Simulation summary

cubic perovskite cesium strontium fluoride by LAK -> calculated direct band gap 6.953 eV
WTiC2 (space group R-3m) by DFT-PBE -> ρ 10.28 g/cc, average nearest-neighbour interatomic distance 2.170 Å, lattice parameter a 3.068 Å, c-axis lattice parameter 30.41 Å, mean bond length between the W site and its 6 nearest neighbours 2.185 Å
ordered HgSe0.75Te0.25 (space group P3m1) by DFT-r2SCAN -> average volume per atom 31.2 Å3/atom
HfSr2O4 (space group I4/mmm), at 6 GPa by DFT-PBEsol -> average volume per atom 14.4 Å3/atom
ordered In0.5Ga0.5S, isolated sheet by DFT-r2SCAN (remark: doubtful) -> IP 6.44 eV
half-Heusler NiHfSi by DFT (LDA) -> electron effective mass m* 0.60 m_e
ZnCu2MgO4 (space group P3m1) by DFT-PBEsol -> average volume per atom 11.5 Å3/atom
ordered ZnSe0.5Te0.5 (space group P3m1) by PBE+D3(BJ) -> average volume per atom 25.3 Å3/atom
4H-silicon carbide (space group P63mc), started as P63mc (form 2) by non-SCC DFTB (tight binding) -> average volume per atom 10.5 Å3/atom [measured: SiC (R3m): volume = 10.36 Å³/atom (diffraction)]
AgLi (space group Pm-3m), on the lattice of MgAg by AM05 (remark: doubtful) -> average band velocity magnitude at EF 9.173 10⁵ m/s
V4CN3 (space group Pm-3m), at 7.5 GPa by DFT-PBEsol -> average volume per atom 8.3 Å3/atom
HfBaO2Cl2 (space group P4mm) by DFT-PBEsol (remark: doubtful) -> hole eff. mass (directional harmonic avg.) 1.457 m_e
ordered In0.5Ga0.5N (space group P3m1) by GW (G0W0 from PBE) -> calculated direct band gap 0.757 eV [measured: In0.5Ga0.5N (alloy, wurtzite, P63mc): band gap = 1.75 eV (film, 295 K, optical absorption)]
W3TaSi3Ge (space group Pmm2), -2.4% biaxial strain in the (100) plane by PBE+SOC -> electronic DOS in a window of about ±0.2 eV centered on the Fermi energy 0.539 states/eV per atom
LiAlW2O8 (space group P2) by PET-OMAD-S (machine-learned potential) -> average volume per atom 10.3 Å3/atom
ZrSi5N8 (space group I-4), +0.75% biaxial strain in the (001) plane by GFN1-xTB (tight binding) -> electron effective mass m* 4.31 m_e
MnFePtPd (space group Pmmm) by DFT-PBEsol -> average volume per atom 13.5 Å3/atom
L10 PdPt, -0.75% biaxial strain in the (001) plane by PET-OMat-S (machine-learned potential) -> average volume per atom 15.3 Å3/atom
AlTlLi2 (space group Fm-3m) by DFT-PBE -> electronic DOS in a window of about ±0.2 eV centered on the Fermi energy 0.310 states/eV per atom, shear modulus (VRH average) 17.51 GPa, E_VRH 44.82 GPa, elastic stiffness coefficient c11 39.90 GPa, elastic stiffness coefficient c12 31.01 GPa, elastic stiffness coefficient c44 39.55 GPa
Ni7Co2Fe2Mn (space group Amm2), -3.6% biaxial strain in the (001) plane, other dimensions held by MEAM (force field) -> strain energy 45.12 meV per atom, average in-plane stress (tensile positive) -19.55 GPa
TaSnSe4, sheet by DFT-PBE -> workfunction 5.30 eV
La2PtAlSn2 (space group Imm2) by DFT-r2SCAN -> calculated electronic band gap 0.00 eV
AuPdTi2 (space group Pmm2), -0.75% uniaxial strain along [001] by DFT-PBEsol -> lattice parameter a 2.767 Å, b lattice parameter 4.628 Å, c-axis lattice parameter 4.864 Å, ρ 10.64 g/cc, average nearest-neighbour interatomic distance 2.755 Å, shortest bond length from Pd to its first coordination sphere 2.761 Å
Au4N3H3 (space group C2), on the lattice of Au4N3F3 by DFT-r2SCAN -> electronic DOS in a window of about ±0.2 eV centered on the Fermi energy 0.432 states/eV per atom
HfNbN2 (space group P-6m2), +1% biaxial strain in the (0001) plane by DFT-PBE -> average volume per atom 11.4 Å3/atom
Ti4CN3 (space group Pm-3m) by DFT (LDA) -> electronic DOS in a window of about ±0.2 eV centered on the Fermi energy 0.365 states/eV per atom
Pt3Ru5 (space group P-6m2) by DFT-r2SCAN -> electronic DOS in a window of about ±0.2 eV centered on the Fermi energy 1.080 states/eV per atom
AgZrSiAs (space group P4/nmm) by SevenNet-l3i5 (machine-learned potential) -> elastic stiffness coefficient c44 35.78 GPa
ordered Co2Ge0.5Sn0.5 (space group P-6m2) by DFT-PBEsol -> calculated electronic band gap 0.00 eV
hexagonal YAlO3 (space group P63/mmc) by DFT-PBEsol -> ρ 4.664 g/cc, average nearest-neighbour interatomic distance 1.931 Å, lattice parameter a 3.444 Å, c-axis lattice parameter 11.36 Å, shortest interatomic distance involving Al 1.809 Å [measured: a = 3.678, c = 10.52 Å (hexagonal); YAlO3 (orthorhombic perovskite, Pnma): density = 5.35 g/cm³]
L10 AuAg (space group P4/mmm), -3% uniaxial strain along [100] by DFT (LDA) -> electronic DOS in a window of about ±0.2 eV centered on the Fermi energy 0.278 states/eV per atom, average band velocity magnitude at EF 12.69 10⁵ m/s
delafossite copper aluminum oxide (space group R-3m) by DFT-PBE -> electron effective mass m* 0.61 m_e